Simulation summary

PBEsol predicts that a (100) slab of Ru-Cu-Al compound RuCuAl4 (space group I422) (8.9 Å thick film) has a work function of 4.4 eV.

PET-OMat-S (machine-learned potential) gives ordered In0.8Ga0.2P (space group Imm2) a volume of 25 Å³/atom.

PBEsol predicts that a (110) slab of zirconium tin sulfide ZrSnS4 (space group Imma) (5.1 Å thick film) has a computed smallest direct gap of 1.224 eV.

PBEsol predicts that the (001) surface of rock-salt ZrN (space group Fm-3m) (11.4 Å film) has a work function of 2.4 eV. Experiment gives ZrN (Fm-3m) a work function of 3.9 eV.

r2SCAN predicts that Ga4AlAs2Sb3 (space group P1) has a volume of 26 Å³/atom.

PBE predicts that PdPt3Ge2Si2 (space group Cc) has a formation energy of -0.6 eV/atom.

PBEsol predicts that the (100) surface of Mn2RuPtP2 (space group Pmn21) (3.6 Å film) has a mean distance to the nearest neighbour of 2.385 Å, a distance between the film's outermost nuclei of 2.318 Å and a shortest distance between two atoms of 2.299 Å.

r2SCAN predicts that Mg3ZnSnSiO8 (space group R3m) has a formation energy of -2.5 eV/atom.

PBEsol predicts that ordered In0.125Ga0.375Al0.5 (space group Pm) has a density of 4.985 g/cm³, a mean distance to the nearest neighbour of 2.818 Å, a lattice constant a of 5.049 Å, a lattice constant b of 2.956 Å, a lattice constant c of 9.907 Å and a β of the conventional cell of 103.3 °.

MS2 gives the (10-10) surface of Sc2AlN3 (space group P-3m1) (13.4 Å film) an electron affinity of 2.9 eV.

PBE gives B substituting for Be (B_Be) in beryllium zinc oxide BeZnO2 (space group P3m1) (sublattice concentration 1/9) a substitution energy of 2.8 eV.

r2SCAN predicts that As substituting for Si (As_Si) in MnP-type PtSi (sublattice concentration 1/16) has a density of states within about 0.4 eV of the Fermi level of 0.255 states/eV per atom.

PW91 predicts that a two-dimensional (2D) nanosheet of Ti2Sn2S4TeSe3 has a density of states within about 0.4 eV of the Fermi level of 0.301 states/eV per atom.

PBE0@PBE predicts that TlBiSeTe (space group R3m) has a computed smallest direct gap of 0.909 eV.

PBEsol predicts that the barium strontium copper oxide BaSrCu4O4 (space group I-4m2) has a density of 5.856 g/cm³, a mean distance to the nearest neighbour of 1.968 Å, a lattice constant a of 5.579 Å, a lattice constant c of 9.895 Å, a mean distance from Sr to its 6 nearest neighbours of 2.674 Å and a mean distance from Ba to its 6 nearest neighbours of 2.732 Å.

r2SCAN gives a two-dimensional (2D) nanosheet of Sn2Pt2Se7S (remark: doubtful: it includes the strain energy of another functional's geometry) a formation energy of -0.4 eV/atom.

r2SCAN predicts that a (010) slab of B4N3P (space group Cm) (5.5 Å thick film) (remark: doubtful: the cells may differ in a second way, such as a distortion that only some of them made, so their differences needn't come from the stated change) has a mean distance to the nearest neighbour of 1.478 Å, a distance between the film's outermost nuclei of 7.573 Å and a shortest distance between two atoms of 1.408 Å.

PBE0 gives ordered In0.25Ga0.75N (space group P3m1) a computed widest gap near the Fermi level of 2.575 eV and a computed gap between filled and empty levels of 2.575 eV. When In0.25Ga0.75N (alloy, P63mc) is measured, the band gap is 2.55 eV (film, 105 nm, 295 K, optical transmission).

PBEsol gives a neutral In-on-Ga antisite (site 3 of 3) in InGa3S6 (space group R3) (30-atom cell, from the pure elements) (remark: doubtful: it includes the strain energy of another functional's geometry) a formation energy of 0.0 eV.

PBE gives a (010) slab of titanium vanadium silicide TiVSi4 (space group Amm2) (5.2 Å thick film) (remark: doubtful: it includes the strain energy of another functional's geometry) a surface energy of 1.9 J/m2.

MACE-MPA-0 (machine-learned potential) gives a (11-20) slab of NbSi2C3 (space group P3m1) (7.9 Å thick film) a surface energy of 2.0 J/m2.

PBEsol gives a neutral Te-on-Cd antisite (next to 1 S, 1 Se and 2 Te) in Cd4S2SeTe (space group Pm) (32-atom cell) a computed gap between filled and empty levels of 0.000 eV.

revPBE gives a (010) slab of titanium aluminum arsenide TiAlAs (space group Fdd2) (8.9 Å thick film) a density of states within about 0.2 eV of the Fermi level of 0.806 states/eV per atom.

optB88-vdW gives a (111) slab of delta-TiH2 (17.9 Å thick film) a density of states within about 0.2 eV of the Fermi level of 0.686 states/eV per atom.